First-principles data

## rhombohedral In6GaAlP8 [R3m]
PET-OMAD-S (machine-learned potential) results
isotropic shear modulus μ (Hill approximation): 32.62 GPa
E_VRH: 84.47 GPa
elastic stiffness coefficient c11: 118.0 GPa
elastic stiffness coefficient c12: 46.66 GPa
elastic stiffness coefficient c13: 39.82 GPa
elastic stiffness coefficient c33: 129.2 GPa

## monoclinic AsSeCl [C2/m]
PET-OMat-S+D3(BJ) (machine-learned potential) results
cell volume per atom: 24.3 A^3/atom

## ReGe [P213]
HSE06 results
remark: doubtful: it includes the strain energy of another functional's geometry
formation energy from the elements: 0.09 eV/atom

## MnCoNiIn [F-43m]
PET-OMat-S (machine-learned potential) results
bulk modulus: 144 GPa

## tetragonal SrZrPd2 [P4/mmm]
PBEsol results
lowest optical phonon frequency at Γ (imaginary shown as negative): 66.04 1/cm

## monoclinic SrPb5Se6 [C2/m], external pressure of 1.5 GPa
M08-SO results
theoretical minimum direct energy gap: 3.119 eV

## hexagonal-diamond Ge, [0001]–[11-20] shear strain: +4.5%
GFN1-xTB (tight binding) results
remark: without LO-TO splitting
maximum zone-center phonon frequency (no LO-TO splitting): 234 1/cm
experiment: unstrained Ge (4-layer polytype, P63/mmc): highest zone-centre phonon 299 cm⁻¹ (powder, Raman)

## orthorhombic NbMoRuPt [Pmmm]
HSE12s+SOC results
electronic DOS in a window of about ±0.2 eV centered on the Fermi energy: 0.600 states/eV per atom
average Fermi velocity: 6.678 10⁵ m/s

## B19 TiAu [Pmma]
PBEsol results
electronic DOS in a window of about ±0.2 eV centered on the Fermi energy: 0.970 states/eV per atom
average Fermi velocity: 3.201 10⁵ m/s
spin polarization near the Fermi level: 8.37 %
maximum site-projected spin moment: 0.431 Bohr magnetons
experiment: ordered moment 0.15 μB (orthorhombic Pmma, for Ti, neutron diffraction)

## trigonal Be6S5O [P31m], -0.8% isotropic strain within the (0001) plane
PBEsol results
elastic strain energy: 1.426 meV/atom
direction-averaged in-plane stress σip (positive for tension): -2.162 GPa

## ferroelectric NaNO2
MACE-MPA-0 (machine-learned potential) results
cell volume per atom: 14.0 A^3/atom
experiment: volume 13.00 Å³/atom (30 K, diffraction)

## hexagonal Hf2S [P6_3/mmc], uniaxially strained by +1.2% along [11-20]
HSE06 results
remark: doubtful
electronic DOS in a window of about ±0.2 eV centered on the Fermi energy: 0.319 states/eV per atom

## trigonal HfTi2Zn3 [P-3m1]
PET-OMat-S (machine-learned potential) results
lowest optical phonon frequency at Γ (imaginary shown as negative): 101.7 1/cm

## trigonal Cs6OSe2 [P-3m1]
r2SCAN+D3(BJ) results
theoretical bandgap: 2.37 eV

## hexagonal Zr3Ir2CuAl3 [P-62m]
PET-MAD-S 1.6 (machine-learned potential) results
formation energy from the elements: -0.83 eV/atom

## LiAlS2 [P3m1]
r2SCAN+D4 results
remark: doubtful: it includes the strain energy of another functional's geometry
formation energy from the elements: -1.44 eV/atom

## tetragonal K2PtCl4 [P4/mmm]
HSEsol results
theoretical bandgap: 3.26 eV

## Ga7P3As3Sb [R3m]
r2SCAN results
theoretical minimum direct energy gap: 0.213 eV

## tetragonal Ag2InBS4 [I-4]
HSE06 results
formation energy from the elements: -0.44 eV/atom

## orthorhombic La2CuBiS5 [Ima2]
PET-OMat-S (machine-learned potential) results
remark: without LO-TO splitting
maximum zone-center phonon frequency (no LO-TO splitting): 347 1/cm

## tetragonal Mg6LaTi [P4/mmm]
PBEsol results
remark: not the ground state; doubtful: two programs disagree under PBEsol
maximum site-projected spin moment: 0.895 Bohr magnetons

## HfPtRhIn [F-43m]
PBEsol results
remark: without LO-TO splitting
maximum zone-center phonon frequency (no LO-TO splitting): 162 1/cm

## BaZnS2O8 [R-3]
MACE-MPA-0 (machine-learned potential) results
cell volume per atom: 13.3 A^3/atom

## Hf2PtS6 [P-3m1]
r2SCAN+D3(BJ) results
lowest optical phonon frequency at Γ (imaginary shown as negative): 21.65 1/cm